{"formula": "monoclinic TaMg2La3O9", "sg": "P21/c, monoclinic", "xc": "HSE06 hybrid DFT", "calculated lowest direct bandgap [eV]": 5.34}
{"formula": "rhombohedral SnZrO3", "sg": "R-3, rhombohedral", "xc": "r2SCAN meta-GGA", "calculated lowest direct bandgap [eV]": 3.40}
{"formula": "hexagonal Sr3BP3", "sg": "P63/m, hexagonal", "xc": "HSE06 hybrid DFT", "calculated lowest direct bandgap [eV]": 1.99, "theoretical density [g cm⁻³]": 3.20, "energy relative to the most stable decomposition products [meV per atom]": 158}
{"formula": "tetragonal Ga2Zn2SrN4", "sg": "P4/m, tetragonal", "xc": "HSE06 hybrid DFT", "calculated lowest direct bandgap [eV]": 2.30}
{"formula": "Rb2CdGeTe4", "sg": "Fddd", "xc": "HSE06 hybrid DFT", "calculated lowest direct bandgap [eV]": 1.46, "calculated E_g^SOC [eV]": 1.29}
{"formula": "monoclinic WTa2ZrTl2O11", "sg": "C2/c, monoclinic", "xc": "r2SCAN meta-GGA", "calculated lowest direct bandgap [eV]": 2.22}
{"formula": "La3Ga2Al3O12", "sg": "I41/acd", "xc": "HSE06 hybrid DFT", "calculated lowest direct bandgap [eV]": 5.18, "calculated E_g^SOC [eV]": 5.18}
{"formula": "Cs2CaCdF6", "sg": "Fm-3m", "xc": "HSE06 hybrid DFT", "calculated lowest direct bandgap [eV]": 7.89}
{"formula": "rhombohedral CuGe2SbTe4", "sg": "R3m, rhombohedral", "xc": "HSE06 hybrid DFT", "calculated lowest direct bandgap [eV]": 0.55}
{"formula": "monoclinic GaRbCs2OS2", "sg": "P21/c, monoclinic", "xc": "r2SCAN meta-GGA", "calculated lowest direct bandgap [eV]": 3.22}
{"formula": "orthorhombic ReMg4LiC4", "sg": "Pmmn, orthorhombic", "xc": "r²SCANh", "calculated lowest direct bandgap [eV]": 1.61, "theoretical density [g cm⁻³]": 4.22}
{"formula": "RbErMgBr6", "sg": "P312", "xc": "HSE06 hybrid DFT", "remark": "4f levels left out", "calculated lowest direct bandgap [eV]": 5.66, "calculated E_g^SOC [eV]": 5.48}
{"formula": "orthorhombic TlPbTa3O10TeF2", "sg": "Cmc21, orthorhombic", "xc": "HSE06 hybrid DFT", "calculated lowest direct bandgap [eV]": 5.06}
{"formula": "rhombohedral BiLiS2", "sg": "R-3m, rhombohedral", "xc": "HSE06 hybrid DFT", "calculated lowest direct bandgap [eV]": 2.02}
{"formula": "MoBO3", "sg": "C2/c", "xc": "HSE06 hybrid DFT", "calculated lowest direct bandgap [eV]": 2.73, "calculated E_g^SOC [eV]": 2.69, "theoretical density [g cm⁻³]": 5.90, "energy relative to the most stable decomposition products [meV per atom]": 14}
{"formula": "Ge", "xc": "HSE06 hybrid DFT", "calculated lowest direct bandgap [eV]": 0.77}
{"formula": "monoclinic ordered Si3Sb1.5As0.5", "sg": "Pm, monoclinic", "xc": "HSE06+D3", "calculated lowest direct bandgap [eV]": 1.02, "theoretical density [g cm⁻³]": 4.29, "energy relative to the most stable decomposition products [meV per atom]": 103}
{"formula": "cubic ZrTe2O6", "sg": "Pa-3, cubic", "xc": "PBE0", "calculated lowest direct bandgap [eV]": 5.66, "theoretical density [g cm⁻³]": 4.18, "energy relative to the most stable decomposition products [meV per atom]": 6}
{"formula": "orthorhombic Y2SrO4", "sg": "Pnma, orthorhombic", "xc": "HSE06 hybrid DFT", "calculated lowest direct bandgap [eV]": 5.30, "observed": "band gap 6.1 eV (vacuum-ultraviolet reflectance)"}
{"formula": "CuNb3O8", "sg": "P21/c", "xc": "HSE06 hybrid DFT", "calculated lowest direct bandgap [eV]": 2.15, "calculated E_g^SOC [eV]": 2.07, "theoretical density [g cm⁻³]": 5.54, "energy relative to the most stable decomposition products [meV per atom]": 42, "observed": "smallest direct gap 1.45 eV (powder, optical absorption edge), band gap 1.3 eV (300 K)"}
{"formula": "triclinic ordered CaSn0.5Si0.5O2I", "sg": "P-1, triclinic", "xc": "HSE06 hybrid DFT", "calculated lowest direct bandgap [eV]": 4.26, "calculated E_g^SOC [eV]": 4.09}
{"formula": "trigonal MgAgLuTe3", "sg": "P3m1, trigonal", "xc": "HSE06 hybrid DFT", "calculated lowest direct bandgap [eV]": 1.88}
{"formula": "PtSnS3", "sg": "R-3", "xc": "HSE06 hybrid DFT", "calculated lowest direct bandgap [eV]": 0.51}
{"formula": "monoclinic HgNO2", "sg": "P21/c, monoclinic", "xc": "HSE06 hybrid DFT", "calculated lowest direct bandgap [eV]": 3.37}
{"formula": "triclinic Zn11SiSb10", "sg": "P1, triclinic", "xc": "r2SCAN meta-GGA", "calculated lowest direct bandgap [eV]": 0.36}
{"formula": "tetragonal Ti4HgCa3O12", "sg": "P42212, tetragonal", "xc": "r²SCANh", "calculated lowest direct bandgap [eV]": 3.19, "calculated E_g^SOC [eV]": 3.14, "theoretical density [g cm⁻³]": 5.22, "energy relative to the most stable decomposition products [meV per atom]": 16}
{"formula": "orthorhombic PbSr10RbSb9", "sg": "Iba2, orthorhombic", "xc": "HSE06 hybrid DFT", "calculated lowest direct bandgap [eV]": 0.67}
{"formula": "orthorhombic GaRbSb4", "sg": "Pnma, orthorhombic", "xc": "HSE06 hybrid DFT", "calculated lowest direct bandgap [eV]": 0.87}
{"formula": "tetragonal ordered In0.8Ga0.2P", "sg": "I-4, tetragonal", "xc": "HSE06 hybrid DFT", "calculated lowest direct bandgap [eV]": 1.58, "calculated E_g^SOC [eV]": 1.55, "theoretical density [g cm⁻³]": 4.63, "energy relative to the most stable decomposition products [meV per atom]": 9, "observed": "In0.8Ga0.2P (alloy, F-43m): band gap 1.54 eV (single crystal, 300 K, direct, absorption)"}
{"formula": "LiBa2UO4N", "sg": "Cmme", "xc": "HSE06 hybrid DFT", "calculated lowest direct bandgap [eV]": 2.82}
{"formula": "monoclinic Mo2ZrO8", "sg": "C2/c, monoclinic", "xc": "HSE06 hybrid DFT", "calculated lowest direct bandgap [eV]": 4.53, "theoretical density [g cm⁻³]": 4.74, "energy relative to the most stable decomposition products [meV per atom]": 38, "observed": "density 4.771 g/cm³ (monoclinic, powder, X-ray density, X-ray diffraction)"}
{"formula": "triclinic Cu4LiB10C10N10I5", "sg": "P1, triclinic", "xc": "HSE06 hybrid DFT", "calculated lowest direct bandgap [eV]": 0.80, "calculated E_g^SOC [eV]": 0.80}